Computed values

PET-OMat-S (machine-learned potential) gives the L12 Pd$_{3}$Fe (111) surface (6.6 Å film) a surface energy of 1.46 J/m2.
PBE+D3(BJ) gives the (11-20) surface of wurtzite CuCl in P63mc (7.5 Å film) a calculated band gap of 1.36 eV. As measured, bulk CuCl (F-43m) has a band gap of 3.4 eV.
GGA-PBEsol predicts that the sodium zinc antimonide (100) surface in P4/nmm (6.6 Å film) has a surface energy of 0.45 J/m2.
GGA-PBE predicts that Ti3NbSi8 in Amm2 (remark: doubtful: it includes the strain energy of another functional's geometry) has an energy of formation of -0.52 eV/atom.
GGA-PBE gives an arsenic atom occupying a sulfur lattice site in ordered Cd$_{0.5}$Hg$_{0.5}$S$_{0.5}$Te$_{0.5}$ in R3m (1 in 7) a lattice constant a of 4.439 Å, a lattice constant c of 22.15 Å, a mean distance from the doped site to its 4 nearest neighbours of 2.608 Å and a change in volume per atom of 0.315 %.
HSE06@PBE predicts that the rhombohedral LN (11$\bar{2}$0) surface in R3c (5.2 Å film) has an ionization energy of 7.51 eV.
GGA-PBE gives a neutral rhodium antisite on the platinum site in PtRhO$_{4}$ in Cmmm (24-atom cell) a density of states within about 0.4 eV of the Fermi level of 0.563 states/eV per atom.
GGA-PBE gives a selenium atom occupying an arsenic lattice site (site 3 of 4) in Al$_{5}$GaAs$_{6}$ in Pmm2 (1 in 24) (remark: doubtful: it includes the strain energy of another functional's geometry) a substitution energy of 0.37 eV.
GGA-PBEsol predicts that an arsenic atom occupying a nitrogen lattice site in Ga$_{3}$NP$_{2}$ in P3m1 (1 in 4) has a lattice constant a of 3.707 Å, a lattice constant c of 9.049 Å, a mean distance from the doped site to its 4 nearest neighbours of 2.438 Å and a change in volume per atom of 5.021 %.
PET-MAD-S 1.6 (machine-learned potential) gives an antimony atom occupying a tin lattice site in rock-salt tin monoselenide in Fm$\bar{3}$m (1 in 16) a substitution energy of 0.57 eV.
r2SCAN+D3(BJ) predicts that a 2D sheet of indium monosulfide in P$\bar{6}$m2 (2 layers) has a calculated smallest direct gap of 1.866 eV. Measurements on bulk InS (orthorhombic, Pnnm) find a smallest direct gap of 2.58 eV (single crystal, 10 K, optical absorption).
DFT-LDA predicts that a neutral tungsten vacancy in ordered W$_{0.5}$Mo$_{0.5}$SeTe in P$\bar{6}$m2 (24-atom cell, from the pure elements) (remark: doubtful: it includes the strain energy of another functional's geometry) has a defect formation energy of 2.56 eV.
GGA-PBEsol predicts that a lead atom occupying an indium lattice site (11-fold site) in In$_{3}$Ni$_{2}$ in P$\bar{3}$m1 (1 in 18) has a substitution energy of 0.69 eV.
GGA-PBE predicts that Pd$_{4}$Ba$_{2}$PNSb$_{2}$ in P4mm (remark: doubtful) has a density of states within about 0.4 eV of the Fermi level of 0.431 states/eV per atom.
HSE06@PBE predicts that Cd$_{3}$STe$_{2}$ in I$\bar{4}$m2 has a calculated band gap of 1.16 eV.
AM05 gives the neutral hydrogen interstitial in selenium in P3$_{1}$21 (27-atom cell, from the pure elements) (remark: doubtful: it includes the strain energy of another functional's geometry) a defect formation energy of 1.09 eV.
PBE+D3(BJ) predicts that Ga$_{2}$Al$_{3}$InN$_{6}$ in Cm has a volume of 11.7 Å³/atom.
r2SCAN meta-GGA predicts that Fe substituting for W (next to 6 S) in a sheet of W2MoS4Se2 (25% Fe) has a net spin moment of the cell of 2 μB and a largest spin moment on one atom of 2.410 μB.
GGA-PBE predicts that the (010) surface of TaNbAl6 in C2/m (3.9 Å film) has a surface energy of 1.99 J/m2.
r2SCAN meta-GGA gives ordered Cs$_{0.5}$Rb$_{0.5}$SbO$_{3}$ in Fm$\bar{3}$m (remark: doubtful) a density of states within about 0.4 eV of the Fermi level of 0.109 states/eV per atom.
GGA-PBE predicts that Pb substituting for Mo in TiMoAl6 in C2/m (1 in 6) has a density of states within about 0.4 eV of the Fermi level of 0.357 states/eV per atom.
PBE+D4 predicts that barium disilicide in Pnma (remark: doubtful: it includes the strain energy of another functional's geometry) has an energy of formation of -0.30 eV/atom. In experiments on it, the formation enthalpy is -36.6 kcal/mol, or -0.529 eV/atom (298 K).
WC gives a thin (0001)-oriented layer of silicon dioxide (about 9 Å thick) an ionization energy of 8.40 eV.
GGA-PBEsol gives Pb$_{2}$CdHg$_{2}$Ni in R$\bar{3}$m a volume of 24.1 Å³/atom.
GGA-PBEsol predicts that a neutral tin vacancy (site 1 of 2) in tin(IV) nitride in P31c (28-atom cell) has a mean outward shift of the defect site's first shell of neighbours of 0.099 Å and a largest shift of a host atom of 0.541 Å.
GGA-PBE predicts that TaNbN in P4/nmm has a density of states within about 0.4 eV of the Fermi level of 0.580 states/eV per atom.
GGA-PBE predicts that a neutral zinc vacancy (next to 1 S and 3 Se) in Zn$_{3}$Cd$_{3}$S$_{4}$Se$_{2}$ in P3m1 (36-atom cell, from the pure elements) has a defect formation energy of 3.47 eV.
r2SCAN+D4 gives the GaIn$_{2}$As$_{2}$Sb (11$\bar{2}$0) surface in P3m1 (6.5 Å film) an electron affinity of 4.53 eV.
HSE06 hybrid DFT predicts that ordered Hf$_{0.5}$Zr$_{0.5}$O$_{2}$ in Cmmm has a calculated band gap of 5.29 eV.
PET-MAD-S 1.6 (machine-learned potential) gives L12 Au$_{3}$Pd in Pm$\bar{3}$m a volume of 17.1 Å³/atom.
GGA-PBEsol predicts that ordered BiSbSe$_{0.5}$Te$_{2.5}$ in Cm has a shear modulus (Hill average) of 20.89 GPa and a Young's modulus (Hill average) of 51.74 GPa.
GGA-PBEsol gives a neutral nitrogen vacancy in spinel hafnium(IV) nitride (28-atom cell, N-rich) (remark: doubtful) a defect formation energy of 3.86 eV.